formula; space group; method; average volume per atom [Å^3/atom]; measured
ordered Cs0.5Rb0.5AgBr0.5Cl1.5; Cm; PBEsol; 31.0; -
Pt3Ti; I4/mmm; rev-vdW-DF2; 15.2; Pt3Ti (P-3m1): volume = 14.61 Å³/atom (diffraction)